First-principles data

PBE+D3(BJ) run on γ-TeO2 finished: calculated band-gap energy = 2.89 eV; vs observed: TeO2 (α, P41212): optical gap = 3.75 eV
HSE06@PBE run on CdZnSe2 in R3m finished: calculated band-gap energy = 1.44 eV; vs observed: CdZnSe2 (alloy, F-43m): band gap = 2.1 eV (experimental value quoted from Adachi's 2009 compilation)
PET-MAD-S 1.6+D3(BJ) (machine-learned potential) run on HgGeSe2 in Pmn21, (001) in-plane biaxial strain of +1.2% (remark: doubtful: it relaxed to a cell whose proportions differ from the given one's by over 8%) finished: strain-induced change in total energy = 1.212 meV atom⁻¹, mean biaxial stress (tension positive) = 0.639 GPa
PET-OMat-S (machine-learned potential) run on FeCo2Ni in P4mm finished: bulk modulus B0 = 165 GPa
DFT (PBEsol) run on Sr2BiNbO6 in Pmm2, on the lattice of Ba2BiNbO6 (remark: doubtful) finished: electron band mass = 2.06 m0
r2SCAN+rVV10 run on ScBiAl2O6 in R3 finished: directionally averaged hole effective mass (harmonic mean) = 1.506 m0
PET-MAD-S 1.6 (machine-learned potential) run on Lu2Y in R-3m finished: formation enthalpy = 0.03 eV atom⁻¹
LAK run on antiperovskite Mn3ZnC in Pm-3m, spins ferromagnetic (remark: doubtful: it includes the strain energy of another functional's geometry) finished: formation enthalpy = -0.02 eV atom⁻¹